AgCu2Au (space group P3m1), (10-10) in-plane biaxial strain of -1.2% / DFT (PBEsol) (remark: doubtful) / total energy per atom referenced to zero strain: 3.071 meV atom⁻¹ / mean biaxial stress (tension positive): -2.269 GPa
gahnite (ZnAl2O4), (001) in-plane biaxial strain of -1.5% / DFT (PBE) / mass per unit volume: 4.518 g cm⁻³ / average nearest-neighbour interatomic distance: 1.923 Å / min. O–1NN distance: 1.916 Å / maximum first-shell bond length around oxygen: 1.965 Å / lattice strain perpendicular to the (001) planes: 1.610 % [measured: unstrained ZnAl2O4 (gahnite, Fd-3m): density = 4.62 g/cm³ (298 K)]
Ta3Cr3N4 (space group P4mm) / DFT (PBEsol) (remark: doubtful) / formation enthalpy: -0.87 eV atom⁻¹
InAl3Se6 (space group Cm) / MACE-MPA-0 (machine-learned potential) / B0: 52 GPa
Mo2O3S3 (space group C2/m) / DFT-LDA / density of states within about 0.2 eV of the Fermi energy: 0.362 states/eV per atom
half-Heusler MnPtSn / DFT (PBE) / density of states within about 0.2 eV of the Fermi energy: 0.609 states/eV per atom / average band velocity magnitude at EF: 5.177 10⁵ m/s / spin polarization near EF: -19.93 % / largest single-site spin moment (m_max): 3.638 μ_B [measured: ordered moment = 3.52 μB (cubic half-Heusler, for Mn, 2 K, powder neutron diffraction)]
ZnGeN2 (space group R3m) / revPBE+D3(BJ) / average volume per atom: 11.7 A^3/atom [measured: ZnGeN2 (Pna21): volume = 11.40 Å³/atom (diffraction)]
Fe3Si (space group Fm-3m) / RPBE / density of states within about 0.2 eV of the Fermi energy: 0.677 states/eV per atom / average band velocity magnitude at EF: 2.899 10⁵ m/s / spin polarization near EF: -16.04 % / largest single-site spin moment (m_max): 2.555 μ_B [measured: ordered moment = 1.35 μB (DO3 ordered, for Fe, polarized neutron diffraction)]
Cs2AgAsCl6 (space group P4/mmm), at 6 GPa / DFT (r2SCAN) (remark: doubtful) / density of states within about 0.2 eV of the Fermi energy: 0.116 states/eV per atom
MgCdGa4O8 (space group F-43m), under uniaxial strain of -2% in the [110] direction / DFT (PBEsol) (remark: doubtful) / directional harmonic mean hole mass ⟨1/mh*⟩⁻¹: 1.033 mₑ
AuAgSb (space group P4/nmm) / MACE-MPA-0 (machine-learned potential) (remark: without LO-TO splitting) / highest optical phonon frequency at Γ: 131 cm⁻¹
Sc8P3I3 (space group C2/m), uniaxial strain ∥ [001]: -1.5%, transverse dimensions constant / vdW-DF2 / density of states within about 0.4 eV of the Fermi energy: 0.828 states/eV per atom